HSE06+D3 gives LaBP<sub>2</sub> [No. 122] an E<sub>f</sub> of -0.81 eV/atom.

r2SCAN predicts that a neutral Ir vacancy in Ir19Al16Si26 [C2] has a vacancy-induced Δμ<sub>tot</sub> of 0.00 μB.

r2SCAN+rVV10 predicts that Ni<sub>3</sub>Zr<sub>3</sub>Sb<sub>4</sub> [No. 220] has an E<sub>f</sub> of -0.74 eV/atom.

the study of doping limits (r2SCAN+rVV10, against HSE06's band edges) predicts that TiSi<sub>2</sub>P<sub>4</sub> [No. 160] has a p-type Fermi-level pinning energy above the valence-band maximum of -0.03 eV and an n-type doping limit (E<sub>CBM</sub> − E<sub>F</sub>) of -1.69 eV.

r2SCAN gives the (101) surface of Al<sub>2</sub>Zn<sub>2</sub>Cu<sub>6</sub>HfSi<sub>2</sub> [No. 71] (remark: on the HfCu2Al2 side of (101), nearest to Cu and Hf) a dissociation barrier of adsorbed NH<sub>3</sub> (r2SCAN) of 0.89 eV, a transition-state energy E<sub>TS</sub> for dissociative adsorption of NH<sub>3</sub> (r²SCAN) of -0.38 eV and an adsorption energy ΔE<sub>ads</sub> of NH<sub>3</sub> dissociated into neighboring fragments, calculated with r2SCAN of -1.45 eV.

r2SCAN predicts that Al<sub>2</sub>Ca<sub>3</sub>Ge<sub>2</sub> [No. 71] has a density of 3.05 g/cc, a cohesive energy of 3.64 eV/atom and a density of states at the Fermi energy of 0.246 per eV per atom.

HSE06 (on a learned potential's structures, which DFT didn't relax again where its forces were small, with any size correction from that potential's own relaxations, and in HSE06's lattice) predicts that Al<sub>2</sub>BiLaO<sub>6</sub> [No. 26] has an E<sub>m</sub> (Cu_i, lowest-barrier path, HSE06) of 1.72 eV.

r2SCAN gives cinnabar-type HgSe a mean atomic volume of 27.9 Å³/atom. As measured, HgSe (F-43m) has a volume of 28.07 Å³/atom (diffraction).

r2SCAN+rVV10 gives SnMg<sub>4</sub>As<sub>4</sub> [No. 62] a calculated band gap E<sub>g</sub> of 0.76 eV.

r2SCAN predicts that NiCo<sub>2</sub>W<sub>2</sub>TaB<sub>3</sub> [No. 38] has a mean atomic volume of 10.4 Å³/atom.

HSE06 predicts that K9Ga25As20 [P-43m] has a calculated band gap E<sub>g</sub> of 0.71 eV.

r2SCAN gives the (0001) surface of Ti5Ge4N3 [R-3m] (remark: on the first side of (0001), next to Ge) a kinetic barrier to dissociative adsorption of H<sub>2</sub>O gas with the r2SCAN meta-GGA of 0.32 eV, a dissociation barrier of adsorbed H<sub>2</sub>O (r2SCAN) of 0.43 eV, a transition-state energy E<sub>TS</sub> for dissociative adsorption of H<sub>2</sub>O (r²SCAN) of 0.32 eV and an adsorption energy ΔE<sub>ads</sub> of H<sub>2</sub>O dissociated into neighboring fragments, calculated with r2SCAN of -0.63 eV.

r2SCAN predicts that Be<sub>4</sub>Mg<sub>3</sub>Te<sub>7</sub> [No. 4] has a magnetic moment of 0.00 μB/atom.

r2SCAN+rVV10 gives In<sub>2</sub>CaTe<sub>4</sub> [No. 166] a mean atomic volume of 36.4 Å³/atom.

r2SCAN predicts that the (110) surface of CoRuP2 [Pmc21] (no spin) has a surface formation energy of 1.27 J/m^2.

r2SCAN gives ReTcO6 [Fm-3m] a mean atomic volume of 13.1 Å³/atom.